1. Mg2CaAsP (P3m1), superlattice, 1/1 stacking: DFT (PBEsol) average volume per atom 22.0 Å^3/atom
2. Cu3Au2 (I4/mmm): SevenNet-0 (machine-learned potential) average volume per atom 14.4 Å^3/atom
3. AuCaP (Cmcm): CAM-B3LYP average volume per atom 21.2 Å^3/atom [experiment: AuCaP (P63/mmc): volume 20.47 Å³/atom (diffraction)]
4. V2Nb2TaN5 (P3m1): BEEF-vdW average volume per atom 10.1 Å^3/atom
5. SiGe (P-6m2), external pressure of 1.5 GPa: HSE06 hybrid DFT average volume per atom 21.0 Å^3/atom
6. SrLi2GeS2Se2 (C2), +1% biaxial strain in the (001) plane: r2SCAN meta-GGA average volume per atom 23.0 Å^3/atom
7. In2YKCl6 (R3): DFT (PBEsol) average volume per atom 32.1 Å^3/atom
8. Nb2Ba2O7 (C2/m), +3% uniaxial deformation along [010]: DFT-LDA average volume per atom 19.4 Å^3/atom
9. Al7N2P5 (R3m): SevenNet-l3i5 (machine-learned potential) average volume per atom 17.5 Å^3/atom
10. K3O4Br (I4/mmm): AM05 average volume per atom 23.2 Å^3/atom
11. Pd2CuV (I-4m2): HSE06 hybrid DFT average volume per atom 14.2 Å^3/atom
12. Hf3La (P-6m2): r2SCAN meta-GGA average volume per atom 24.9 Å^3/atom
13. AuHf (Pmma): DFT (PBEsol) average volume per atom 18.7 Å^3/atom
14. CuSr (R-3m): vdW-DF2 average volume per atom 32.6 Å^3/atom
15. AlGa2BP4 (P3m1), (10-10) biaxial strain, ε = -1.5%: GFN1-xTB (tight binding) average volume per atom 19.3 Å^3/atom
16. Ni2Pt2Fe (C2/m): SevenNet-0 (machine-learned potential) average volume per atom 13.1 Å^3/atom
17. AgPtMo2 (Pmm2): DFT-LDA average volume per atom 15.0 Å^3/atom
18. Cu2SiO4 (I-42d), -0.8% biaxial strain in the (001) plane: r2SCAN meta-GGA average volume per atom 11.2 Å^3/atom
19. GaAu2Ti (P6_3/mmc): DFT (PBEsol) average volume per atom 17.1 Å^3/atom
20. Sc2YAl2N5 (R3m): PET-OMAD-S (machine-learned potential) average volume per atom 10.6 Å^3/atom
21. Au2SnS2Se (Cmc21): r2SCAN+rVV10 average volume per atom 25.6 Å^3/atom
22. FeAg2Br4 (Cmmm): optB88-vdW average volume per atom 26.0 Å^3/atom
23. Mn3Co (P63/mmc): r2SCAN meta-GGA (remark: doubtful: a missing or small moment may come from starting with too little spin, or none) average volume per atom 10.2 Å^3/atom
24. paraelectric Al2BaO4: DFT (PBEsol) average volume per atom 14.8 Å^3/atom [experiment: volume 14.88 Å³/atom (diffraction)]